Within r2SCAN, ScAl3N4 (R3m) (-0.75% biaxial strain in the (11-20) plane) is found to have a hole mass (harmonic mean over directions) of 1.073 m_e, an energy relative to the unstrained cell of 1.745 meV/atom and a mean in-plane stress, positive in tension of -3.052 GPa.
Within LMBJ, Ag2CdCl4 (C2/m) (remark: doubtful) is found to have a hole mass (harmonic mean over directions) of 3.402 m_e.
Ne (neon) (Im-3m) was studied in r²SCAN+D3(BJ) (remark: doubtful: two programs disagree under rVV10), where its hole mass (harmonic mean over directions) equals 5.631 m_e.
ordered Mg0.5Cd0.5PbO2 (Pmm2) (on the lattice of MgCdSn2O4) was studied in r²SCAN+rVV10, where its hole mass (harmonic mean over directions) equals 0.890 m_e and its median energy of the optical transitions equals 4.262 eV.
YOBr (yttrium oxide bromide) (R-3m) (on the lattice of YOCl) was studied in rev-vdW-DF2 (remark: doubtful), where its hole mass (harmonic mean over directions) equals 1.041 m_e.
Within PBEsol, ordered NaNbSe1.5S0.5 (P3m1) is found to have a hole mass (harmonic mean over directions) of 0.706 m_e, a shear modulus (Hill average) of 44.99 GPa, a Young's modulus (Hill average) of 111.5 GPa, an elastic constant C11 of 146.6 GPa and an elastic constant C12 of 42.51 GPa.
K6Fe2O5 (Cm) was studied in PBEsol (remark: doubtful), where its hole mass (harmonic mean over directions) equals 7.509 m_e.
Within rVV10, C4H21NO6 (P21/m) (remark: doubtful: the cell isn't fully relaxed) is found to have a hole mass (harmonic mean over directions) of 4.607 m_e.
C6H8B2O4 (P-1) was studied in LDA (remark: doubtful), where its hole mass (harmonic mean over directions) equals 1.694 m_e.
HgTl2PbBr4 (C2/m) (-1.5% biaxial strain in the (100) plane, other dimensions held) was studied in r2SCAN, where its hole mass (harmonic mean over directions) equals 0.493 m_e, its energy relative to the unstrained cell equals 2.428 meV/atom and its mean in-plane stress, positive in tension equals -0.737 GPa.
Within AK13, CrGaB2O6 (R-3) (+1.5% uniaxial strain along [0001]) (remark: doubtful) is found to have a hole mass (harmonic mean over directions) of 3.467 m_e.
Within vdW-DF-cx, ordered Mg0.5Cd0.5SnO3 (R3) is found to have a hole mass (harmonic mean over directions) of 2.149 m_e.
Measurements on unstrained CuMnO2 (triclinic, magnetically ordered, P-1) find an ordered moment of 3.05 μB (powder, for Mn, earlier neutron diffraction). Within r2SCAN, CuMnO2 (P-1) (+2% uniaxial strain along [100]) is found to have a hole mass (harmonic mean over directions) of 2.256 m_e, a largest spin moment on one atom of 3.718 μB, an energy relative to the unstrained cell of 2.790 meV/atom and a uniaxial stress, positive in tension of 4.168 GPa.
BaSc2HfO6 (P4/mmm) (on the lattice of BaAl2HfO6) was studied in PBEsol (remark: doubtful), where its hole mass (harmonic mean over directions) equals 0.886 m_e.
Within PBEsol, HgZnO2 (R-3m) (-0.8% biaxial strain in the (10-10) plane) (remark: doubtful: a label or description may not fit the structure that was computed) is found to have a hole mass (harmonic mean over directions) of 1.169 m_e, an energy relative to the unstrained cell of 1.510 meV/atom and a mean in-plane stress, positive in tension of -1.593 GPa.
Within r2SCAN, Al4ZrTi2O12 (R-3) (+1.5% uniaxial strain along [11-20]) is found to have a hole mass (harmonic mean over directions) of 1.381 m_e, an energy relative to the unstrained cell of 2.067 meV/atom and a uniaxial stress, positive in tension of 4.733 GPa.